How well do first-principles methods describe Pb(OH)Cl (C2/m)?

Volume. Calculations give 17.26 Å³/atom with r2SCAN+rVV10, 17.68 Å³/atom with rev-vdW-DF2 and 17.27 Å³/atom with vdW-DF-cx. Measurements give 17.49 Å³/atom (diffraction).

Density. Calculations give 6.1 g/cm³ with rev-vdW-DF2, 6.25 g/cm³ with r2SCAN+rVV10 and 6.24 g/cm³ with vdW-DF-cx. Experiment gives 6.15 g/cm³ (paralaurionite, single crystal), 6.05 g/cm³ (paralaurionite, single crystal, 288 K, specific gravity), 6.1 g/cm³ (paralaurionite, monoclinic) and 6.28 g/cm³ (paralaurionite, X-ray cell).